First-principles data

According to revTPSS, tetragonal Si$_2$W (with -3.6% equibiaxial strain applied parallel to (001)) has a density of states within about 0.4 eV of the Fermi level of 0.149 states/eV per atom.
According to PBE, the (110) tetragonal C$_2$Sr surface (I4/mmm) (film thickness 5.8 Å) has a surface energy of 0.33 J/m2.
According to PBE, the (11-20) MgTe$_3$Zn$_2$ surface (P3m1) (film thickness 6.7 Å) has a surface energy of 0.27 J/m2.
According to HSEsol, GaO$_3$Sc (R-3) has a calculated band gap of 5.72 eV.
According to vdW-DF2, α-N$_4$Si$_3$ has a calculated widest gap near the Fermi level of 5.005 eV and a calculated gap between filled and empty levels of 5.005 eV. Experiment gives N4Si3 (P31c) an optical gap of 5.6 eV (powder, diffuse reflectance edge).
At the r2SCAN level, the (0001) C40 Ge$_2$Nb surface (film thickness 9.1 Å) shows a density of states within about 0.2 eV of the Fermi level of 0.814 states/eV per atom.
According to r2SCAN, neutral antisite Ge on the Nb sublattice in Ge$_3$Nb (Pm-3n) (32-site supercell) has a density of states within about 0.4 eV of the Fermi level of 0.754 states/eV per atom.
According to PBE, BrC$_2$Y$_3$ (P-3m1) (remark: doubtful: the gap is so narrow that the bands may be crossed or inverted) has a calculated band gap of 0.12 eV.
At the PBEsol level, Fe substituting for W in TaW (Cmmm) (12.5% Fe-doped) shows a density of states within about 0.4 eV of the Fermi level of 0.655 states/eV per atom.
At the rSCAN level, the (11-20) ordered Sn$_{0.25}$Ge$_{0.75}$ surface (P3m1) (6.2-Å-thick slab passivated with hydrogen) shows an electron affinity of 3.17 eV.
According to SevenNet-0 (machine-learned potential), the (010) HfO$_4$Sn surface (Cmmm) (film thickness 6.9 Å) has a surface energy of 0.90 J/m2.
At the PBEsol level, the (001) fcc Ir surface (film thickness 15.3 Å) shows a work function of 5.66 eV. Experiment gives it a work function of 5.67 eV (fcc, single crystal, (001) face).
At the PBEsol level, neutral antisite Bi on the Se sublattice in a sheet of BiSbSeTe$_2$ (20-site supercell) shows a calculated widest gap near the Fermi level of 0.445 eV and a calculated gap between filled and empty levels of 0.000 eV.
According to vdW-DF2, ordered In$_{0.5}$Ga$_{0.5}$AlO$_3$ (R3) has a calculated widest gap near the Fermi level of 3.046 eV and a calculated gap between filled and empty levels of 3.046 eV.
At the PBE level, O substituting for N (site 3 of 3) in YSc5N6 (P-3m1) (4.17% O) (remark: doubtful) shows a density of states within about 0.4 eV of the Fermi level of 0.058 states/eV per atom.
At the PBEsol level, the (10-10) wurtzite CdSe surface (film thickness 18.7 Å) shows an ionization energy of 5.67 eV. When CdSe (wurtzite, P63mc) is measured, the ionisation energy is 6.62 eV (photothreshold).